Calculated properties

With r2SCAN, we obtain for CsCl-type InSe [Pm-3m, cubic] a density of 6.901 g/cm³, a mean distance to the nearest neighbour of 3.117 Å, a lattice constant a of 3.599 Å and a mean distance from the Se site to its 8 nearest neighbours of 3.117 Å. Experiment gives InSe (phase not stated) a density of 5.55 g/cm³.
Calculations on CaZrN2O8 [P-3] with r2SCAN yield a density of 3.628 g/cm³, a mean distance to the nearest neighbour of 1.532 Å, a lattice constant a of 4.614 Å, a lattice constant c of 7.132 Å and a mean distance from the Zr site to its 6 nearest neighbours of 2.088 Å.
Calculations on Ag2O [P42/mnm, tetragonal] with PBEsol yield a density of 8.429 g/cm³, a mean distance to the nearest neighbour of 2.163 Å, a lattice constant a of 5.545 Å, a lattice constant c of 2.969 Å and a mean distance from the Ag site to its 3 nearest neighbours of 2.255 Å. In experiments on Ag2O (Pn-3m), the density is 7.143 g/cm³.
With PBEsol, we obtain for Rb2GeBr3Cl2I [P1, triclinic] a density of 3.983 g/cm³, a mean distance to the nearest neighbour of 2.682 Å, a lattice constant a of 7.214 Å, a lattice constant b of 7.261 Å and a lattice constant c of 10.84 Å.
With PBEsol, we obtain for SnS [P63mc, hexagonal] (at 1.5 GPa) a density of 4.395 g/cm³, a mean distance to the nearest neighbour of 2.765 Å and a shortest distance from Sn to another atom of 2.765 Å. In experiments on SnS (herzenbergite, GeS type, Pnma) at ambient pressure, the density is 5.197 g/cm³ (298 K, X-ray diffraction).
Calculations on NbZrGe2O8 [P-42m, tetragonal] with r2SCAN yield a density of 5.880 g/cm³, a mean distance to the nearest neighbour of 1.925 Å, a lattice constant a of 4.912 Å, a lattice constant c of 5.354 Å and a mean distance from the Nb site to its 4 nearest neighbours of 1.883 Å.
With r2SCAN, we obtain for Rb2KHg3Bi2 [R-3m, rhombohedral] a density of 6.980 g/cm³, a mean distance to the nearest neighbour of 3.413 Å, a lattice constant a of 6.356 Å and a lattice constant c of 25.09 Å.
Calculations on LuFeSi [Pnma, orthorhombic] with r2SCAN yield a density of 9.217 g/cm³, a mean distance to the nearest neighbour of 2.481 Å, a lattice constant a of 6.710 Å, a lattice constant b of 4.107 Å, a lattice constant c of 6.770 Å and a mean distance from the Lu site to its 16 nearest neighbours of 3.047 Å.
Calculations on ordered Mg2Cd0.5Hg0.5CuSe4 [Pm, monoclinic] with r2SCAN yield a density of 4.788 g/cm³, a mean distance to the nearest neighbour of 2.518 Å, a lattice constant a of 7.177 Å, a lattice constant b of 4.157 Å, a lattice constant c of 13.81 Å and a β of the conventional cell of 100.1 °.
Calculations on Nb4Pt5Pd [P4/mmm, tetragonal] with r2SCAN yield a density of 15.12 g/cm³, a mean distance to the nearest neighbour of 2.796 Å, a lattice constant a of 2.801 Å, a lattice constant c of 20.34 Å and a mean distance from the Nb site to its 12 nearest neighbours of 2.827 Å.
With r2SCAN, we obtain for WCu4 [I4/m] a density of 11.73 g/cm³, a mean distance to the nearest neighbour of 2.496 Å, a lattice constant a of 5.648 Å, a lattice constant c of 3.887 Å and a mean distance from the Cu site to its 12 nearest neighbours of 2.600 Å.
Calculations on Sc3PtCu2Al3 [P-62m, hexagonal] with r2SCAN yield a density of 5.832 g/cm³, a mean distance to the nearest neighbour of 2.649 Å, a lattice constant a of 7.025 Å, a lattice constant c of 3.584 Å and a mean distance from the Pt site to its 9 nearest neighbours of 2.662 Å.
Calculations on TiRh5Ni2 [I4/mmm, tetragonal] with r2SCAN yield a density of 10.74 g/cm³, a mean distance to the nearest neighbour of 2.589 Å, a lattice constant a of 3.784 Å, a lattice constant c of 14.68 Å and a mean distance from the Ti site to its 12 nearest neighbours of 2.687 Å.
Calculations on Mg4PbP2Sb2 [P4/mmm, tetragonal] with r2SCAN yield a density of 4.194 g/cm³, a mean distance to the nearest neighbour of 2.680 Å, a lattice constant a of 4.543 Å, a lattice constant c of 11.70 Å and a mean distance from the Sb site to its first shell of neighbours of 3.027 Å.
With PBEsol, we obtain for ZrGeO4 [I41/amd, tetragonal] a density of 5.373 g/cm³, a mean distance to the nearest neighbour of 1.814 Å, a lattice constant a of 6.707 Å, a lattice constant c of 6.262 Å and a mean distance from the Zr site to its 8 nearest neighbours of 2.206 Å. In experiments on it, a = 6.694, c = 6.265 Å (powder, X-ray diffraction).
Calculations on ordered Al0.5Ga0.5SbO4 [Cm, monoclinic] with r2SCAN yield a density of 5.355 g/cm³, a mean distance to the nearest neighbour of 1.880 Å, a lattice constant a of 12.30 Å, a lattice constant b of 3.850 Å, a lattice constant c of 6.419 Å and a β of the conventional cell of 107.2 °.
With HSE06, we obtain for MgIn2O4 [Cmce, orthorhombic] a density of 6.122 g/cm³, a mean distance to the nearest neighbour of 2.050 Å, a lattice constant a of 5.657 Å, a lattice constant b of 11.39 Å, a lattice constant c of 5.353 Å and a mean distance from the In site to its 8 nearest neighbours of 2.583 Å.
Calculations on ordered AuAl0.5Ga0.5Se2 [I-4, tetragonal] with HSE06 yield a density of 6.860 g/cm³, a mean distance to the nearest neighbour of 2.462 Å, a lattice constant a of 5.902 Å, a lattice constant c of 11.21 Å and a mean distance from the Au site to its 4 nearest neighbours of 2.615 Å.
Calculations on Hf3TaP4 [P3m1, trigonal] with r2SCAN yield a density of 10.02 g/cm³, a mean distance to the nearest neighbour of 2.551 Å, a lattice constant a of 3.645 Å, a lattice constant c of 12.10 Å and a mean distance from the Ta site to its 6 nearest neighbours of 2.551 Å.
With rVV10, we obtain for C20H14P2O2 [P-1] a density of 1.496 g/cm³, a mean distance to the nearest neighbour of 1.181 Å, a lattice constant a of 7.548 Å, a lattice constant b of 8.968 Å, a lattice constant c of 12.69 Å and a mean distance from the P site to its 2 nearest neighbours of 1.756 Å.
Calculations on Mg4SnS2Se3 [R-3m] with r2SCAN yield a density of 4.159 g/cm³, a mean distance to the nearest neighbour of 2.710 Å, a lattice constant a of 3.852 Å, a lattice constant c of 48.19 Å and a mean distance from the Mg site to its 6 nearest neighbours of 2.692 Å.
Calculations on NiCo3Ge3Si [R3, rhombohedral] with PBEsol yield a density of 8.545 g/cm³, a mean distance to the nearest neighbour of 2.351 Å, a lattice constant a of 6.427 Å, a lattice constant c of 7.847 Å and a mean distance from the Ni site to its 13 nearest neighbours of 2.599 Å.
With r2SCAN, we obtain for Zr2Pt6B [Fm-3m, cubic] a density of 16.02 g/cm³, a mean distance to the nearest neighbour of 2.314 Å, a lattice constant a of 8.269 Å and a mean distance from the Zr site to its 12 nearest neighbours of 2.925 Å.
Calculations on Li2TeBr6 [R-3, rhombohedral] with rev-vdW-DF2 yield a density of 4.177 g/cm³, a mean distance to the nearest neighbour of 2.733 Å, a lattice constant a of 6.756 Å, a lattice constant c of 18.73 Å and a mean distance from the Li site to its 3 nearest neighbours of 2.731 Å.